Computed values

Q: What does r2SCAN give for Hf6N (P-31m, trigonal)?
A: The heat of formation is -0.60 eV per atom.

Task: estimate the r2SCAN result for BaSrCd(CN)6 (P1, triclinic).
Answer: heat of formation -0.17 eV per atom

Task: estimate the r2SCAN result for Ta2VO4 (Pnnm, orthorhombic).
Answer: heat of formation -2.47 eV per atom

Task: estimate the r2SCAN0 result for Ra2BaCl6 (P-3m1, trigonal).
Answer: heat of formation -2.98 eV per atom

Measurements on BiSI (Pnma) find a formation enthalpy of -120 kJ/mol (at 298 K, by electromotive force measurements).
Task: estimate the r2SCAN result for demicheleite-(I) (bismuth thioiodide) (Pnma, orthorhombic).
Answer: heat of formation -0.49 eV per atom

Q: What does r2SCAN give for Mn2NI (R-3m, rhombohedral)?
A: The heat of formation is -0.30 eV per atom.

Q: What does r2SCAN give for Ca5Ni2O8 (Immm, orthorhombic)?
A: The heat of formation is -2.44 eV per atom.

Q: What does PBE give for SrAgAs (P63/mmc, hexagonal)?
A: The heat of formation is -0.80 eV per atom.

Q: What does PBE give for SrCu2Al (R-3m, rhombohedral)?
A: The heat of formation is -0.25 eV per atom.

Task: estimate the r2SCAN+U result for Fe2O2(SO4) (R3m, rhombohedral).
Answer: heat of formation -1.55 eV per atom

Task: estimate the r2SCAN result for CsLuSn (P4/nmm, tetragonal).
Answer: heat of formation -0.48 eV per atom

Task: estimate the PBE result for dipotassium tetrafluorozincate (I4/mmm, tetragonal).
Answer: heat of formation -2.60 eV per atom

Q: What does r2SCAN give for PbBrF (P4/nmm)?
A: The heat of formation is -1.86 eV per atom.

Task: estimate the PBE result for Sr2CrRuO6 (Fm-3m, cubic).
Answer: heat of formation -2.11 eV per atom

Q: What does r2SCAN+U give for Pt2TiO6 (P42/mnm, tetragonal) (ISPIN = 1)?
A: The heat of formation is -1.58 eV per atom.

Task: estimate the r2SCAN result for Eu2Be2AsP (P-6m2, hexagonal).
Answer: heat of formation -0.92 eV per atom